compound, space group, case, method, remark, result, experiment
berlinite (aluminium orthophosphate), P3121, -, SCAN, doubtful: it includes the strain energy of another functional's geometry, ΔEf -2.96 eV atom⁻¹, "formation enthalpy = -1734 kJ/mol (hexagonal, 298.15 K)"
VPtSi, F-43m, -, DFT (PBEsol), -, mean atomic volume 15.9 Å3/atom, -
TiMo2SnS8, C2/m, -, PET-OMat-S (machine-learned potential), -, compression modulus 39 GPa, -
MoSSe, -, "freestanding sheet, -3% biaxial strain in its plane", PET-OMat-S (machine-learned potential), -, lowest Γ-point phonon frequency excluding acoustic modes (imaginary reported as negative) 137.1 1/cm, -
MnFePt6, P4/mmm, -, SevenNet-0 (machine-learned potential), without LO-TO splitting, ω_max(Γ) 174 1/cm, -
Pb2ZrTiO6, Pmm2, +0.5% biaxial strain in the (001) plane, DFT (PBEsol), -, maximum distance from Pb to its first-shell neighbors 2.917 Å; εzz (z normal to the (001) plane) -0.752 %, -
LiPbTiH6, I-4m2, -, vdW-DF-cx, -, calculated E_gap 0.00 eV, -
MgCdS2, P4/mmm, -, DFT (PBE), -, lowest Γ-point phonon frequency excluding acoustic modes (imaginary reported as negative) 77.79 1/cm, -
tetragonal germanium(IV) oxide, -, +1.5% biaxial strain in the (110) plane, DFT (PBE), -, E_strained − E_unstrained 7.627 meV atom⁻¹; mean biaxial stress (tension positive) 8.204 GPa, -
KPbAs, P42/mmc, -, r2SCAN meta-GGA, -, density of electronic states g(E) within roughly 0.2 eV on either side of the Fermi level 0.527 states/eV per atom, -
ZrTi3O8, P2, -, DFT (PBE), -, mean atomic volume 11.0 Å3/atom, -
Mg5ZnO6, C2/m, -, DFT (PBE), doubtful, reciprocal of the direction-averaged inverse hole effective mass 2.721 m_0, -
CoPd, P-6m2, -, r2SCAN meta-GGA, -, total magnetic moment per atom 1.15 μ_B/atom, "CoPd (alloy, Fm-3m): saturation moment per atom = 1.165 μB (magnetic induction)"
Zn2HfGeO6, R3, -, DFT (PBEsol), -, reciprocal of the direction-averaged inverse hole effective mass 3.376 m_0, -
Sr2ZrSnO6, I4/m, -1.6% uniaxial strain along [001], MACE-MPA-0 (machine-learned potential), -, mean atomic volume 13.9 Å3/atom, -
RuNi2Ga, Fm-3m, at 8 GPa, DFT (PBE), -, calculated E_gap 0.00 eV, -
Sn2Si4C3Ge3, P3m1, -, rev-vdW-DF2, -, ΔEf 0.15 eV atom⁻¹, -
YInGa2Al2Sb6, Cm, -, DFT-LDA, -, mean atomic volume 30.6 Å3/atom, -
YCo3B2, P6/mmm, -, DFT (PBEsol), -, density ρ 7.563 g/cm3; mean nearest-neighbour (NN) spacing 2.195 Å; lattice parameter along the a axis 4.949 Å; unit cell dimension c 2.975 Å; mean Y-site bond distance (CN = 20) 2.887 Å, a = 5.033 Å (298 K)
InGaN2, R3m, -, DFT (PBEsol), doubtful: it includes the strain energy of another functional's geometry, ΔEf -0.24 eV atom⁻¹, -
cubic LaCoO3, Pm-3m, at 5 GPa, r2SCAN+rVV10, doubtful, max. atomic spin moment ms 1.507 μB, -
TaNb3P4, P1, Cm order, DFT (PBEsol), -, mean atomic volume 15.5 Å3/atom, -
Y2ScInN4, R3m, -, DFT (PBE), -, reciprocal of the direction-averaged inverse hole effective mass 0.439 m_0, -
orthorhombic tridymite (silicon(IV) oxide), C2221, -4.5% uniaxial strain along [010], DFT (PBE), doubtful, reciprocal of the direction-averaged inverse hole effective mass 2.056 m_0, -
PdNiGe2, P21/m, +0.5% biaxial strain in the (001) plane, DFT (PBE), -, density of electronic states g(E) within roughly 0.2 eV on either side of the Fermi level 0.364 states/eV per atom; E_strained − E_unstrained 0.335 meV atom⁻¹; mean biaxial stress (tension positive) 0.819 GPa, -
tetragonal strontium zirconium trioxide, -, -, r2SCAN meta-GGA, doubtful: it includes the strain energy of another functional's geometry, structural energy difference relative to the Pm-3m form -40.43 meV atom⁻¹, -
dibismuth tritelluride, -, "freestanding sheet, -1% biaxial strain in its plane", DFT (PBE), -, E_strained − E_unstrained 1.568 meV atom⁻¹; mean in-plane 2D stress (positive = tensile) -0.695 N/m, -
PbSnCTe, R3m, -, DFT-LDA, -, calculated E_gap 0.00 eV, -
zirconium(IV) carbide, F-43m, on the lattice of SnC, DFT (PBEsol), -, compression modulus 157 GPa, "unstrained ZrC (Fm-3m): bulk modulus = 220 GPa (single crystal, 298 K)"
Sr2TiZrO6, P4mm, -, DFT-LDA, -, ΔEf -3.62 eV atom⁻¹, -
BaSrHf2O6, Pmm2, -, DFT (PBE), -, mean atomic volume 14.6 Å3/atom, -
K4SnS4, P-43m, -, PBEsol+D3(BJ), -, average electron effective mass 0.45 m_0, -